Computed values

When InBrCl2 (space group C2/m) is calculated with r2SCAN+rVV10, the formation enthalpy is -1.3 eV atom⁻¹.

When H_i in hexagonal ordered Ta0.5Nb0.5C (space group P63/mmc) is calculated with r²SCAN, the binding energy Eb of one inserted H atom is -0.88 eV, the volume change on inserting one H atom is 2.2 Å^3 and the H-induced change in net cell magnetic moment (one atom added) is 0.00 Bohr magnetons.

We ran evGW0 from r2SCAN on orthorhombic NaLi3TiTeSe3 (space group Pnma) and found that its evGW0 direct band gap is 3.90 eV.

We ran the study of a defect (r2SCAN, against HSE06's band edges) on H_i in orthorhombic CuSiAsS (space group Pmn21) and found that its defect formation enthalpy at mid-gap EF under the growth conditions most favourable to the defect is 1.65 eV.

We ran r2SCAN+rVV10 on trigonal GaPHF (space group P-3m1) and found that its net spin moment is 0.0 Bohr magnetons per atom.

When the (100) surface of TiFeRuSi (space group F-43m) (no spin) is calculated with r²SCAN, the specific surface energy is 3.2 J m⁻².

When Gd2Ge2O7 (space group Fd-3m) is calculated with HSE, the atomic volume is 11 A^3/atom. When Gd2Ge2O7 (P1) is measured, the volume is 13.02 Å³/atom (diffraction).

When orthorhombic rubidium lead bromide (Rb2PbBr4) (space group Pbca) is calculated with DD-r2SCANH with spin-orbit coupling, the energy by which the lowest direct gap exceeds the band gap with the DD-r2SCANH functional is 0.00 eV.

We ran r2SCAN+U on MnTi3GeO10 (space group C2/m) and found that its G is 75 GPa and its tensile modulus is 199 GPa.

We ran r2SCAN+U on cubic Na3Dy4Cu24AuO32 (space group Im-3) (remark: 4f moments left out) and found that its highest magnetic moment on any atom is 0.60 Bohr magnetons, its magnetization is 0.00 T and its energetic preference for ferromagnetism over the lowest-lying alternative ordering is -66 meV per magnetic atom.

When rhombohedral intermetallic Rh2CuGa4(01-15) (space group R3m) is calculated with r²SCAN, the specific surface energy is 1.2 J m⁻².

We ran learned potential, on a structure that it relaxed and DFT didn't on tetragonal intermetallic Ni2Cu10AgAu11(001) (space group P4/mmm) (slab: large) and found that its E_ads of OOH (MLIP energy and geometry, no DFT relaxation) is 4.50 eV.

When tetragonal intermetallic RuZn3(114) (space group I4/mmm) is calculated with RPBE, the ΔE_H (RPBE) is -0.49 eV, the ΔE_S (RPBE) is -1.19 eV and the difference in energy of adsorption (H minus S) at the GGA-RPBE level is 0.70 eV.

We ran r²SCAN on monoclinic Cu2MgSiTeSe3 (space group Cm) and found that its computed VBM–CBM gap is 1.1 eV.

We ran r²SCAN on orthorhombic Li4Ba6Mg2NF17 (space group Cmmm) and found that its bulk modulus K is 77 GPa.

We ran GGA-PBEsol on neutral V_Bi in tetragonal intermetallic Y5Ag2Bi (space group I4/mcm) (in the bismuth-rich limit) and found that its ΔEf is 3.6 eV.

When hexagonal cobalt zirconium sulfide (Co2Zr9S6) (space group P-62m) is calculated with r²SCAN, the atomic volume is 21 A^3/atom.

We ran GW (G₀W₀@r2SCAN) on orthorhombic SrNd3Al2O7N (space group Amm2) (remark: 4f levels left out) and found that its computed VBM–CBM gap is 3.4 eV.

When triclinic cobalt gallium germanide (Co8Ga7Ge5) (space group P1) is calculated with r²SCAN, the G is 56 GPa and the tensile modulus is 148 GPa.

We ran r²SCAN on cubic magnesium iron oxide (Mg3FeO4) (space group Pm-3m) (remark: the magnetic order is undecided) and found that its highest magnetic moment on any atom is 3.32 Bohr magnetons and its magnetization is 0.00 T.

We ran r²SCAN on tetragonal Y16Si11Te (space group P-4) (remark: the magnetic order is undecided) and found that its net spin moment is 0.0 Bohr magnetons per atom.

When tetragonal rhenium aluminum silicide (ReAl2Si) (space group P42/mnm) is calculated with HSE, the computed smallest direct gap is 1.06 eV and the computed Eg (with SOC) is 0.85 eV.

When rhombohedral Mo3Te3S (space group R-3) is calculated with r²SCAN, the bulk modulus K is 28 GPa.

We ran r2SCAN+rVV10 on orthorhombic gallium titanium vanadium oxide (GaTi4VO12) (space group Pmma) and found that its crystal density is 4.58 g/cm^3 and its cohesive energy per atom is 6.44 eV atom⁻¹.